## rutile-type magnesium hydride, pressure: 16 GPa
CHGNet 0.3.0 (machine-learned potential) results
atomic volume: 8.2 Å3/atom
experimental value: MgH2 (P42/mnm) at ambient pressure: volume 10.27 Å³/atom (diffraction)

## scandium gallium bismuth oxide (Sc2GaBiO6) (Cm)
r²SCAN results
theoretical direct gap E_g,dir: 2.705 eV

## vanadium ditelluride, sheet, constrained to the CrTe2 lattice
PBE results
net magnetic moment μ: 0.00 μB per atom

## tin hafnium titanium oxide (Sn2HfTiO6) (Amm2), uniaxially strained by +2.4% along [001], zero transverse strain
PBEsol results
m_e*: 1.01 m_e